DFT results

Task: estimate the GGA-PBEsol result for TiIn₃C₃ (titanium indium carbide) (P6₃/mmc) (at the lattice parameters of ScIn₃C₃).
Answer: bulk modulus 106 GPa

Task: estimate the r2SCAN meta-GGA result for Tl2RuCl2Br4 (C2/m).
Answer: volume 29.1 Å³ per atom

Q: What does MACE-MPA-0 (machine-learned potential) give for HfO (P-62m) (-2% uniaxial strain along [11-20])?
A: The energy relative to the unstrained cell is 1.315 meV/atom and the uniaxial stress, positive in tension is -1.618 GPa.

Task: estimate the GGA-PBEsol result for Mo (Fm-3m).
Answer: density of states within about 0.2 eV of the Fermi level 1.259 states/eV per atom and mean Fermi velocity 5.514 10⁵ m/s

Q: What does GGA-PBEsol give for Cs2InCrBr6 (Fm-3m) (remark: not the ground state)?
A: The mean electron mass is 0.41 electron masses.

Measurements on unstrained SnSe (orthorhombic, Pnma) find a hole mass of 0.15 m_e (density-of-states).
Q: What does rev-vdW-DF2 give for α-SnSe (ε_[001] = -0.75%, uniaxial)?
A: The hole mass (harmonic mean over directions) is 0.261 m_e, the energy relative to the unstrained cell is 0.134 meV/atom and the uniaxial stress, positive in tension is -0.188 GPa.

Q: What does HSE06 hybrid DFT give for Ru2PtNiAl4 (P4mm)?
A: The volume is 13.1 Å³ per atom.

Experimentally, unstrained Mo2B (I4/mcm) has a volume of 12.15 Å³/atom (diffraction).
Q: What does r2SCAN meta-GGA give for tetragonal Mo₂B (I4/mcm) (+1% isotropic strain within the (001) plane)?
A: The volume is 12.3 Å³ per atom.

Task: estimate the HSE06 hybrid DFT result for Zr6Co4AgAu (I4/mmm) (+1% uniaxial strain along [001], other dimensions held).
Answer: density of states within about 0.4 eV of the Fermi level 0.845 states/eV per atom

Task: estimate the r2SCAN+D3(BJ) result for C₂₈H₃₀O₂S₂ (P1̄) (1.5 GPa).
Answer: hole mass (harmonic mean over directions) 1.738 m_e

Task: estimate the DFT-LDA result for the Ag-Tl compound Ag₂Tl (Cmcm).
Answer: volume 19.0 Å³ per atom

Task: estimate the PBEsol+DMFT result for LaScPtNiZn₄ (Amm2).
Answer: largest lasting moment of a d shell in the paramagnet 0.035 μB, largest instantaneous moment of a d shell 0.909 μB and mass enhancement of the quasiparticles 1.034